Simulation summary

AlB2-type YB2 in P6/mmm by r²SCAN -> density 5.037 g/cm³, mean distance to the nearest neighbour 2.175 Å, lattice constant a 3.300 Å, lattice constant c 3.863 Å, mean distance from the B site to its 3 nearest neighbours 1.905 Å; vs experiment: density = 5.07 g/cm³ (AlB2 type, calculated from lattice constants, X-ray density), a = 3.29, c = 3.835 Å (diffraction)